According to MS-PBEl, AgAlO2 [P63/mmc] (+1% uniaxial strain along [0001]) has a cell volume per atom of 11.3 Å3/atom. Experiment gives unstrained AgAlO2 (P63/mmc) a volume of 11.09 Å³/atom (diffraction).
At the PET-MAD-S 1.6 (machine-learned potential) level, Ni2AuCd [P4/mmm] (uniaxial strain ε = -1% along [100]) shows a cell volume per atom of 14.1 Å3/atom.
At the rVV10 level, ZrMoSe3Te [P3m1] (under 4 GPa) shows a cell volume per atom of 22.7 Å3/atom.
At the PET-MAD-S 1.6 (machine-learned potential) level, Ta2Al3In [Fmmm] shows a cell volume per atom of 21.7 Å3/atom.
At the HSE06 level, Nb3W5 [Im-3m] shows a cell volume per atom of 16.4 Å3/atom.
At the BEEF-vdW level, Zn3HgSe4 [P-43m] shows a cell volume per atom of 25.9 Å3/atom.
At the r2SCAN level, TaTiHfNb3Si4 [Pm] shows a cell volume per atom of 16.0 Å3/atom.
According to LDA+U, Zn2SSe [P3m1] (under 4 GPa) has a cell volume per atom of 18.8 Å3/atom.